Zn5S3SeTe (space group Imm2) by LDA → volume 21 Å³/atom
CsNiCl3 (space group P63/mmc), -1.2% uniaxial strain along [0001] by MACE-MPA-0+D3(BJ) (machine-learned potential) → volume 27 Å³/atom [observed: unstrained CsNiCl3 (P63/mmc): volume = 25.93 Å³/atom (100 K, diffraction)]
W7Mo (space group P-4m2), +2% uniaxial strain along [110] by PET-MAD-S 1.6 (machine-learned potential) → volume 16 Å³/atom
ordered BaZr₀.₅Ti₀.₅O₃ (space group Amm2, orthorhombic), +1% biaxial strain in the (001) plane by PBEsol → volume 14 Å³/atom
ordered GaP₀.₇₅Sb₀.₂₅ (space group Amm2, orthorhombic) by CHGNet 0.3.0+D3(BJ) (machine-learned potential) → volume 22 Å³/atom
Ti2Cr2AlN3 (space group P63mc) by PBE → volume 11 Å³/atom
ε-iron monosilicide (space group P2₁3, cubic), +0.8% uniaxial strain along [111] by r²SCAN → volume 11 Å³/atom
TaW₂Mo₂C₅ (space group P3m1, trigonal), P3m1 order with 20% unlike pairs by r²SCAN → volume 11 Å³/atom
BaAg₄La (space group F4̄3m, cubic) by PET-MAD-S 1.6 (machine-learned potential) → volume 24 Å³/atom
Ti₃Ag (space group Pm3̄n, cubic) by rVV10 → volume 17 Å³/atom [observed: Ti3Ag (P4/mmm): volume = 17.31 Å³/atom (diffraction)]
delta-tungsten mononitride, -1.6% biaxial strain in the (0001) plane by PBEsol → volume 10 Å³/atom [observed: unstrained WN (P-6m2): volume = 10.23 Å³/atom (diffraction)]
Ba₂Sn (space group Pnma, orthorhombic) by PET-OMAD-S (machine-learned potential) → volume 42 Å³/atom
ordered In₁.₅Ga₀.₅O₃ (space group R3, rhombohedral) by MACE-MPA-0 (machine-learned potential) → volume 12 Å³/atom
ordered GaP₀.₅As₀.₂₅Sb₀.₂₅ (space group Amm2, orthorhombic) by PBEsol+D3(BJ) → volume 22 Å³/atom
Sb₂FeGaO₆ (space group R3, rhombohedral), -2% biaxial strain in the (0001) plane by PBEsol → volume 12 Å³/atom
GaAlAsSb (space group P3m1) by PBE → volume 27 Å³/atom
SnWO5 (space group Pmc21), +1% biaxial strain in the (100) plane by PET-OMat-S (machine-learned potential) → volume 18 Å³/atom
ScInCd2Al2O8 (space group Pm), at 6 GPa by SevenNet-0 (machine-learned potential) → volume 12 Å³/atom
CsCl-type LaAg (space group Pm-3m) by PBE+D3 → volume 28 Å³/atom [observed: volume = 26.58 Å³/atom (diffraction)]
ordered Sn₀.₅Ge₁.₅SiN₄ (space group Pm, monoclinic), +1.2% biaxial strain in the (001) plane by PBE → volume 13 Å³/atom
B2 ZrRu, -1.2% biaxial strain in the (001) plane by r²SCAN → volume 17 Å³/atom [observed: unstrained ZrRu (Pm-3m): volume = 17.21 Å³/atom (diffraction)]
LaTiSc₂O₆ (space group P3̄m1, trigonal) by PBEsol → volume 13 Å³/atom
ZrWC₂ (space group Pmm2, orthorhombic), -2% uniaxial strain along [001] by MACE-MPA-0 (machine-learned potential) → volume 12 Å³/atom
Hf₃Sn₃N₈ (space group R3̄m, rhombohedral), +2% biaxial strain in the (11-20) plane by PBEsol → volume 13 Å³/atom